Simulation summary

With PBEsol+D3(BJ), we obtain for K3NaSiCN4 in Cm a calculated band gap of 1.07 eV.
With rev-vdW-DF2, we obtain for InGaSSe in P3m1, #156 (+0.75% equibiaxial strain in (0001)) a volume of 25.8 Å³/atom.
With DFT (PBEsol), we obtain for ScNb2Ru3 in P4/mmm, #123 a resistivity times mean free path, ρλ (along c) of 29.28 10⁻¹⁶ Ω m², a Poisson's ratio (Hill average) of 0.346, a longitudinal speed of sound in a polycrystal of 5.746 km/s, a transverse speed of sound in a polycrystal of 2.790 km/s and an elastic Debye temperature of 373.5 K.
With DFT (PBEsol), we obtain for Ti2TaRh in P4/mmm, #123 an elastic constant C13 of 138.6 GPa, an elastic constant C33 of 230.6 GPa, an elastic constant C44 of 95.65 GPa, a Drude plasma energy (mean over directions) of 4.850 eV, a Drude plasma energy (in the basal plane) of 5.410 eV and a Drude plasma energy (along c) of 3.468 eV.
Calculations on HfAg5 in P4/mmm, #123 with r2SCAN+rVV10 yield a volume of 17.6 Å³/atom.
Calculations on B2ClBr5 in Pm, #6 with r2SCAN+D3(BJ) yield a formation energy of -0.84 eV/atom.
With WC, we obtain for ScPtPdZn in I-4m2 a density of states within about 0.2 eV of the Fermi level of 0.366 states/eV per atom and a mean Fermi velocity of 5.841 10⁵ m/s.
Calculations on delafossite ScCuO2 in R-3m with DFT (PBEsol) yield a volume of 12.6 Å³/atom. Measurements on it find a volume of 12.75 Å³/atom (diffraction).
With hybrid DFT (HSE06), we obtain for Au2Cu2Sn in I4mm, #107 a volume of 16.7 Å³/atom.
Calculations on Pd2Au7 in P-31m, #162 with DFT (LDA) yield a formation energy of -0.04 eV/atom.
Calculations on Cu2HgSiSeTe3 in Cm, #8 (uniaxially strained by -2.4% along [100]) with PET-OMAD-S (machine-learned potential) yield a volume of 25.9 Å³/atom.
Calculations on KGaC2O6 in R-3, #148 with DFT (r2SCAN) yield a static dielectric constant of 6.7.
With hybrid DFT (HSE06), we obtain for Rb2MnBr4 in I4/mmm, #139 (remark: not the ground state) a formation energy of -1.70 eV/atom.
Calculations on TiRhAl2 in P-6m2 with BEEF-vdW yield a lowest optical phonon at the zone centre (negative if imaginary) of 128.1 cm⁻¹.
Calculations on NbAl in P4/nmm with DFT (r2SCAN) yield a calculated band gap of 0.00 eV.
With hybrid DFT (HSE06), we obtain for Hf4AuZnN2 in P-6m2, #187 a formation energy of -1.05 eV/atom.
With MACE-MPA-0 (machine-learned potential), we obtain for AgCoP in F-43m (on the lattice of RhCoP) (remark: without LO-TO splitting) a highest zone-center phonon of 382 cm-1.
Calculations on RhIn2 in Cmc21, #36 (uniaxially strained by +3% along [001]) with DFT (r2SCAN) yield a lattice constant a of 3.029 Å, a lattice constant b of 12.83 Å, a lattice constant c of 6.859 Å, a density of 8.289 g/cm³, a mean distance to the nearest neighbour of 2.681 Å and a shortest distance from In to its first shell of neighbours of 2.668 Å.
With DFT (r2SCAN), we obtain for NaLiMg2I6 in Cm, #8 a formation energy of -1.41 eV/atom.
With PET-OMAD-S+D3(BJ) (machine-learned potential), we obtain for In7P2As3Sb2 in R3m, #160 a lowest optical phonon at the zone centre (negative if imaginary) of 20.85 cm⁻¹, a mean lattice thermal conductivity at 300 K of 4.973 W/(m K), a lattice thermal conductivity across the c axis at 300 K of 5.503 W/(m K), a lattice thermal conductivity along the c axis at 300 K of 3.912 W/(m K) and a mean lattice thermal conductivity at 300 K with a single isotope of each element of 4.980 W/(m K).
With DFT (r2SCAN), we obtain for antiperovskite Ti3InN an elastic constant C11 of 126.1 GPa, an elastic constant C12 of 182.4 GPa and an elastic constant C44 of 26.82 GPa.
Calculations on CoCu5 in P4/mmm (on the lattice of CoPt5) with DFT (PBEsol) yield a lowest optical phonon at the zone centre (negative if imaginary) of 52.19 cm⁻¹.
Calculations on MgSnS2 in P63mc, #186 with TASK yield an electron effective mass of 0.50 m_e.
With r2SCAN+SOC, we obtain for SnSi3Ge3C in Cm, #8 a calculated band gap of 0.00 eV.
With DFT (r2SCAN), we obtain for Na2Fe2OS2 in I4/mmm a lowest optical phonon at the zone centre (negative if imaginary) of 44.95 cm⁻¹.
With DFT (r2SCAN), we obtain for Ca2Hf3O8 in C2/m, #12 a volume of 14.1 Å³/atom.
Calculations on zinc-blende mercury(II) selenide (+1% equibiaxial strain in (110)) with DFT (r2SCAN) yield a density of 7.781 g/cm³, a mean distance to the nearest neighbour of 2.686 Å, a shortest distance from Se to its first shell of neighbours of 2.686 Å, a longest distance from Se to its first shell of neighbours of 2.687 Å and a strain normal to the (110) plane of -1.053 %. Measurements on unstrained HgSe (zincblende, F-43m) find a density of 8.24 g/cm³ (calculated from unit cell).
Calculations on NaAlAsH in P63mc, #186 with hybrid DFT (HSE06) yield a calculated band gap of 2.77 eV.
Calculations on In3Al3As5Sb in Cm with PET-OMAD-S (machine-learned potential) yield a formation energy of -0.26 eV/atom.
With mBEEF, we obtain for CsNaSe in P42/mmc a volume of 41.0 Å³/atom. When CsNaSe (P4/nmm) is measured, the volume is 33.56 Å³/atom (diffraction).
With hybrid DFT (HSE06), we obtain for hcp Ag in P63/mmc a volume of 17.8 Å³/atom. Experiment gives it a volume of 17.81 Å³/atom (diffraction).
Calculations on Ca2PdZn3 in R-3m, #166 with DFT (r2SCAN) yield a resistivity times mean free path, ρλ (along c) of 11.67 10⁻¹⁶ Ω m².